Tl2VCS [P-6m2] (spins ferromagnetic) was studied in SCAN, where its theoretical band gap equals 0.00 eV. PtCu6Al [R-3m] was studied in WC, where its theoretical band gap equals 0.00 eV. BaFe2S3 [Cmcm] was studied in DFT-PBE, where its theoretical band gap equals 0.00 eV. In the lab, it shows a band gap of 0.16 eV (Arrhenius fit of resistivity). ordered Ga0.5Al0.5Sb [P-4m2] (-3% biaxial strain in the (001) plane) was studied in DFT-PBE, where its theoretical band gap equals 0.29 eV.